Calculated properties

HgCdSe₂ (space group Pmc2₁) by DFT-HSE06 => calculated smallest direct gap 0.702 eV
KLi₂LaP₂ (space group P3̄m1) by DFT-HSE06 => calculated smallest direct gap 2.023 eV, hole mass (harmonic mean over directions) 0.413 m_e
10H-ZnS (space group P63mc), -1.6% biaxial strain in the (0001) plane by HSEsol => calculated smallest direct gap 3.280 eV [measured: unstrained ZnS (sphalerite, F-43m): band gap 3.67 eV]
CaBiAsO₆ (space group P312), under biaxial strain of -1% in the (112̄0) plane by DFT-HSE06 => calculated smallest direct gap 3.457 eV
MgZn₂O₃ (space group P3m1) by SCAN+rVV10 => calculated smallest direct gap 1.683 eV [measured: MgZn2O3 (alloy, P63mc): band gap 3.99 eV (film, optical transmission)]
Zr₂GeSnO₈ (space group I4̄) by DFT-r2SCAN => calculated smallest direct gap 4.358 eV
Cs₂La₂SSe₃ (space group P3m1), under biaxial strain of +1.5% in the (0001) plane, other dimensions fixed by DFT-HSE06 => calculated smallest direct gap 3.453 eV
Au₂SnS₃ (space group Cc) by GW (G0W0@r2SCAN) => calculated smallest direct gap 1.244 eV
CdPb2S3 (space group Immm), +1.6% biaxial strain in the (001) plane, other dimensions held by evGW0@r2SCAN => calculated smallest direct gap 1.834 eV
rutile hafnium oxide (space group P4₂/mnm) by WC => calculated smallest direct gap 3.924 eV [measured: HfO2 (phase not stated): smallest direct gap 5.9 eV]
CsIBr₆ (space group R3̄m), in the CsICl₆ lattice by HISS+SOC => calculated smallest direct gap 1.320 eV
Al₂PSb (space group R3m), pressurized to 4 GPa by DFT-HSE06 => calculated smallest direct gap 1.219 eV
Pb5CdS5Se (space group P3m1), +2% uniaxial strain along [0001] by DFT-HSE06 => calculated smallest direct gap 1.108 eV, energy relative to the unstrained cell 1.689 meV/atom, uniaxial stress, positive in tension 0.953 GPa
Mg₂Pb₂SnS₅ (space group R3m) by r2SCANh => calculated smallest direct gap 1.462 eV
lanthanum yttrium oxide (space group Imma) by DFT-HSE06 => calculated smallest direct gap 5.272 eV
KHg₂InSe₄ (space group I222), strained +3% in shear between [100] and [010] by DFT-PBEsol => calculated smallest direct gap 1.464 eV
cubic ceria, strained +4.5% in shear between [001] and [110] by DFT-HSE06 => calculated smallest direct gap 3.661 eV [measured: unstrained CeO2 (fluorite, Fm-3m): smallest direct gap 3.37 eV (powder, diffuse reflectance)]
BC8 silicon, under biaxial strain of -3% in the (001) plane by MN12-SX => calculated smallest direct gap 0.214 eV [measured: unstrained Si (Ia-3): band gap 0.03 eV (far-infrared transmission)]
MgHgS₂ (space group P3m1), +1.5% [11̄00] uniaxial strain by DFT-HSE06 => calculated smallest direct gap 1.468 eV, energy relative to the unstrained cell 0.911 meV/atom, uniaxial stress, positive in tension 0.810 GPa
Be₂Ge₂BiSb₃ (space group C2), in the Be₂Si₂BiSb₃ lattice by HISS => calculated smallest direct gap 0.953 eV
ZrSnSSe₃ (space group P3m1), pressurized to 0.5 GPa by mTASK => calculated smallest direct gap 1.859 eV
InSbSe3 (space group Cmc21) by HSE06+D3(BJ) => calculated smallest direct gap 1.436 eV [measured: InSbSe3 (Pnma): band gap 0.92 eV (optical measurement)]
Mg2CdZn2S5 (space group I-4m2), -1.5% biaxial strain in the (001) plane by DD-RSH-CAM => calculated smallest direct gap 4.124 eV
LiCdCl₃ (space group Pm3̄m) by DFT-HSE06 => calculated smallest direct gap 4.312 eV